DFT results

With DFT (PBEsol), we obtain for $\mathrm{V_{Ga}}^{0}$ (7-fold site) in Ni$_3$Ga$_7$ intermetallic (Im$\bar{3}$m) (supercell of 40 atoms) a DOS within ~0.4 eV of E$_F$ of 0.319 states/eV per atom. Calculations on $\mathrm{Sc_{Ti}}$ in Heusler TiCo$_2$Al (Fm$\bar{3}$m) (1 out of 8) with DFT (r2SCAN) yield a DOS within ~0.4 eV of E$_F$ of 0.367 states/eV per atom, a spin polarization around the Fermi energy of 79.76 %, a net spin magnetic moment per cell of 7 μ_B and a maximum local spin moment of 0.772 μ_B. Calculations on $\mathrm{Ag_{Hg}}$ in HgCr$_2$Se$_4$ (mercury chromium selenide) (I4$_1$/amd) (1 out of 4) with hybrid DFT (HSE06) yield a DOS within ~0.4 eV of E$_F$ of 0.174 states/eV per atom, a spin polarization around the Fermi energy of 45.10 %, a net spin magnetic moment per cell of 23.1 μ_B and a maximum local spin moment of 3.169 μ_B. Calculations on $\mathrm{In_{Y}}^{0}$ in Y$_2$Zn$_2$In intermetallic (P4/mbm) (supercell of 30 atoms) with hybrid DFT (HSE06) yield a DOS within ~0.4 eV of E$_F$ of 0.512 states/eV per atom. With r²SCAN+SOC, we obtain for Pb substituting for Al in LaYAl2 (P4/mmm) (1 in 16) a DOS within ~0.4 eV of E$_F$ of 0.474 states/eV per atom. With HISS, we obtain for CoPd2Cu3Sn2 (Pmmm) a DOS within ~0.4 eV of E$_F$ of 0.325 states/eV per atom. Calculations on $\mathrm{Tl_{Al}}$ (next to 2 Al and 10 Pt) in Pt$_5$Al$_3$ intermetallic (Pbam) (1 out of 12) with DFT (r2SCAN) yield a DOS within ~0.4 eV of E$_F$ of 0.274 states/eV per atom. With DFT (r2SCAN), we obtain for NiCo2Ge2 (Pmma) a DOS within ~0.4 eV of E$_F$ of 0.638 states/eV per atom. Calculations on $\mathrm{Ni_{Ir}}$ (next to 6 Gd and 3 In) in GdIrIn intermetallic (P31m) (1 out of 9) with hybrid DFT (HSE06) yield a DOS within ~0.4 eV of E$_F$ of 0.528 states/eV per atom, a spin polarization around the Fermi energy of 10.76 %, a net spin magnetic moment per cell of 64.81 μ_B and a maximum local spin moment of 7.136 μ_B. Calculations on $\mathrm{As_{Si}}$ in titanium ruthenium silicide TiRuSi (Pnma) (1 out of 8) with DFT (PBEsol) yield a DOS within ~0.4 eV of E$_F$ of 0.585 states/eV per atom. With r²SCAN+SOC, we obtain for Hf$_3$AlCN (P$\bar{3}$m1) a DOS within ~0.4 eV of E$_F$ of 0.326 states/eV per atom. Calculations on MnNiSe$_3$S (Cm) with GAM yield a DOS within ~0.4 eV of E$_F$ of 0.476 states/eV per atom, a spin polarization around the Fermi energy of 7.52 % and a maximum local spin moment of 3.313 μ_B. Calculations on TiWRu$_3$Co$_3$ intermetallic (P4mm) with BEEF-vdW yield a DOS within ~0.4 eV of E$_F$ of 1.192 states/eV per atom. Calculations on $\mathrm{V_{C}}^{0}$ (next to 1 Hf and 5 Ti) in ordered Hf$_{0.5}$Ti$_{1.5}$CSi (Pm) (supercell of 32 atoms) with DFT (PBEsol) yield a DOS within ~0.4 eV of E$_F$ of 0.529 states/eV per atom. With DFT (LDA), we obtain for Zr substituting for Co in Heusler MnCo2Si (Fm-3m) (1 in 16) a DOS within ~0.4 eV of E$_F$ of 0.632 states/eV per atom, a spin polarization around the Fermi energy of 0.26 %, a net spin magnetic moment per cell of 37.77 μ_B and a maximum local spin moment of 2.882 μ_B. With hybrid DFT (HSE06), we obtain for $\mathrm{Sn_{V}}$ in L12 VRh$_3$ (1 out of 8) a DOS within ~0.4 eV of E$_F$ of 0.422 states/eV per atom. Calculations on $\mathrm{V_{Ba}}^{0}$ (site 1 of 2) in barium ruthenium copper oxide Ba$_3$RuCu$_2$O$_9$ (P$\bar{3}$m1) (supercell of 30 atoms) with DFT (r2SCAN) yield a DOS within ~0.4 eV of E$_F$ of 0.519 states/eV per atom, a spin polarization around the Fermi energy of 26.89 %, a net spin magnetic moment per cell of 0.875 μ_B and a maximum local spin moment of 0.316 μ_B. Calculations on Sn substituting for Ga in Mo2Ga2C (P63/mmc) (1 in 16) with r²SCAN+D3(BJ)-ATM yield a DOS within ~0.4 eV of E$_F$ of 0.387 states/eV per atom. With vdW-DF3-opt1, we obtain for a neutral In-on-La antisite in La3RhIn3Si2 (P31m) (27-atom cell) (remark: doubtful: the average over energy may be far from the value at the Fermi level itself, and can even change the other way) a DOS within ~0.4 eV of E$_F$ of 0.476 states/eV per atom. Calculations on $\mathrm{Ca_{Mg}}$ (site 3 of 3) in Mg$_5$In intermetallic (C2/m) (1 out of 45) with DFT (r2SCAN) (remark: doubtful) yield a DOS within ~0.4 eV of E$_F$ of 0.374 states/eV per atom. With hybrid DFT (HSE06), we obtain for Fe$_3$Sn intermetallic (P6$_3$/mmc) a DOS within ~0.4 eV of E$_F$ of 0.336 states/eV per atom, a spin polarization around the Fermi energy of -33.14 % and a maximum local spin moment of 3.093 μ_B. In the lab, it shows an ordered moment of 2.27 μB (single crystal, for Fe, 2 K, SQUID saturation magnetisation per Fe). Calculations on Ti4GaGeN2 (P-6m2) with DFT (r2SCAN) yield a DOS within ~0.4 eV of E$_F$ of 0.473 states/eV per atom. Calculations on $\mathrm{V_{Nb}}^{0}$ in zirconium niobium antimonide ZrNbSb (Pnma) (supercell of 24 atoms) with hybrid DFT (HSE06) yield a DOS within ~0.4 eV of E$_F$ of 0.390 states/eV per atom. With hybrid DFT (HSE06), we obtain for $\mathrm{V_{Ti}}^{0}$ in Hf$_3$Ti$_3$Ge$_2$Si (P31m) (supercell of 27 atoms) a DOS within ~0.4 eV of E$_F$ of 0.528 states/eV per atom.